DFT results

Within PBEsol, PtCd15 (P-6m2) is found to have a lowest optical phonon frequency at Γ (imaginary shown as negative) of 39.05 cm⁻¹. Cs2GeCl5Br (I4mm) was studied in PET-OMAD-S (machine-learned potential), where its Hill-averaged shear modulus GH equals 6.72 GPa, its Hill Young's modulus EH equals 16.88 GPa, its elastic constant C11 equals 21.33 GPa, its elastic constant C12 equals 5.77 GPa, its elastic constant C13 equals 8.07 GPa and its elastic constant C33 equals 17.39 GPa. NbMn8Fe3 (P3m1) was studied in N12, where its net spin moment equals 0.24 μ_B/atom. Within PBEsol, SrMg2Ti2O7 (Cm) (50% unlike-species pairs, Cm ordering) (remark: doubtful: it relaxed to a cell whose proportions differ from the given one's by over 8%) is found to have a hole conductivity effective mass (directional harmonic mean) of 1.827 m0 and an energy relative to the ordered Imm2 structure of 92.45 meV/atom. Ca5Mg4Al (P4/mmm) was studied in PBEsol, where its V/N equals 29.0 Å^3/atom. Ag3CuS2 (I41/a) (+1.6% biaxial strain in the (001) plane, other dimensions held) was studied in mTASK (remark: doubtful), where its hole conductivity effective mass (directional harmonic mean) equals 0.860 m0. Ag15P4S16Cl3 (I-43d) (under biaxial strain of -3% in the (110) plane) was studied in r2SCAN+D3(BJ) (remark: doubtful: the cells may differ in a second way, such as a distortion that only some of them made, so their differences needn't come from the stated change), where its E(ε) − E(0) equals -0.264 meV/atom and its average in-plane stress (tensile positive) equals -0.827 GPa. tetragonal BiOBr (P4/nmm) (-4.5% biaxial strain in the (001) plane, other dimensions held) was studied in r2SCAN+D3(BJ), where its absorption edge at α = 10 μm⁻¹ equals 4.059 eV, its reflectance (589 nm) equals 20.89 %, its refractive index n (λ = 589 nm) equals 2.683, its extinction coefficient at 589 nm equals 0.000, its refractive index n (λ = 193 nm) equals 2.329 and its extinction coefficient at 193 nm equals 2.161. In experiments on BiOBr (layered BiOBr, P4/nmm), the refractive index is 2.2 (nanostructure, at 1550 nm, in the basal plane, spectral ellipsometry). La4Au3Pb (Pmm2) was studied in PBEsol, where its mean density of states in a window of roughly ±0.2 eV centred on EF equals 0.970 states/eV per atom, its Hill-averaged shear modulus GH equals 14.77 GPa, its Hill Young's modulus EH equals 41.27 GPa, its Poisson's ratio (Voigt–Reuss–Hill average) equals 0.397, its isotropic aggregate VP equals 2.941 km s⁻¹ and its polycrystalline transverse sound velocity equals 1.215 km s⁻¹. Within PBEsol, Y2ScZn6Al6 (Fmmm) (uniaxially strained by -1.2% along [001]) is found to have a V/N of 17.4 Å^3/atom. Ti10Mn8FeCu (I4/mmm) was studied in r2SCAN (remark: doubtful: the cells may be in different spin or electronic states, so their differences needn't come from the stated change), where its mean density of states in a window of roughly ±0.4 eV centred on EF equals 1.048 states/eV per atom. Ga2Al4N3As3 (Cm) (uniaxially strained by -2% along [010]) was studied in PBEsol, where its mean density of states in a window of roughly ±0.4 eV centred on EF equals 0.138 states/eV per atom, its E(ε) − E(0) equals 2.487 meV/atom and its σ_uniaxial (tensile > 0) equals -2.307 GPa. Co2RuNi2Al5 (P4mm) (-1.5% uniaxial strain along [001]) was studied in SevenNet-l3i5 (machine-learned potential), where its V/N equals 12.2 Å^3/atom. Within LDA, Pb2Ge3C (Cm) is found to have a mean density of states in a window of roughly ±0.2 eV centred on EF of 0.142 states/eV per atom. TaNb6WC4 (P3m1) was studied in LDA, where its mean density of states in a window of roughly ±0.4 eV centred on EF equals 0.460 states/eV per atom. PdNiSi (P4/nmm) was studied in r2SCAN, where its V/N equals 12.6 Å^3/atom. Within LAK, HfPd7 (Fm-3m) (under 3 GPa pressure) is found to have a V/N of 16.2 Å^3/atom. Nb3MoAs6 (Cm) (under 6 GPa pressure) was studied in PET-OMAD-S (machine-learned potential), where its V/N equals 17.2 Å^3/atom. CuCNTe (P63mc) was studied in LAK, where its computed smallest direct gap equals 1.540 eV. H4GeNI3 (R3) was studied in LDA (remark: doubtful: it relaxed to a cell whose proportions differ from the given one's by over 8%), where its conduction-band effective mass equals 0.26 m0. Pt4Rh2NiAl7 (C2/m) was studied in PBEsol, where its lowest optical phonon frequency at Γ (imaginary shown as negative) equals 70.89 cm⁻¹. Within EAM (force field), Fe3Co2Pt6Ni (Amm2) is found to have a bulk elastic modulus of 220 GPa. ferric bromide (R-3) (under 0.5 GPa pressure) was studied in HISS, where its computed smallest direct gap equals 3.166 eV and its largest atomic spin magnetic moment equals 4.145 μB. In the lab, FeBr3 (R-3) at ambient pressure shows an ordered moment of 4.9 μB (single crystal, for Fe, 4.8 K, single-crystal neutron diffraction). CsRb2Ag3As2 (R-3m) (under biaxial strain of -4.5% in the (0001) plane) was studied in PET-MAD-S 1.6 (machine-learned potential), where its E(ε) − E(0) equals 15.76 meV/atom and its average in-plane stress (tensile positive) equals -1.981 GPa. IrRh6In (P4/mmm) was studied in HSE06 (remark: without LO-TO splitting), where its maximum zone-center phonon frequency (no LO-TO splitting) equals 242 cm⁻¹. CsGeSb (P63mc) (same cell size and shape as CsSnSb) was studied in PBEsol, where its elastic constant C44 equals 10.81 GPa, its Poisson's ratio (Voigt–Reuss–Hill average) equals 0.183, its isotropic aggregate VP equals 2.516 km s⁻¹, its polycrystalline transverse sound velocity equals 1.567 km s⁻¹ and its Debye temperature from elastic constants equals 150.1 K. TiAlN2 (Cm) was studied in MACE-MPA-0 (machine-learned potential), where its formation energy per atom equals -1.39 eV per atom. Within r2SCAN, Mg2Hg2ZnTe5 (I-4m2) is found to have a hole conductivity effective mass (directional harmonic mean) of 0.246 m0. Within PBEsol, BaSrCd4O6 (C2/m) (same cell size and shape as BaSrCa4O6) is found to have an average distance from each atom to its closest neighbor of 2.423 angstrom and a mean distance between the cadmium site and the 6 closest atoms of 2.431 angstrom. Within HSE06, Ag2CdSnTeS2Se (Cm) (uniaxially strained by +1.2% along [010]) is found to have a computed band gap of 0.81 eV. Within vdW-DF-C09, AlB2-type tantalum diboride (P6/mmm) is found to have a mean density of states in a window of roughly ±0.2 eV centred on EF of 0.329 states/eV per atom and an average Fermi velocity of 8.813 10⁵ m/s. Within HSE06+D3(BJ), C14H10N2 (P21/c) (under 0.5 GPa pressure) is found to have a computed smallest direct gap of 3.411 eV.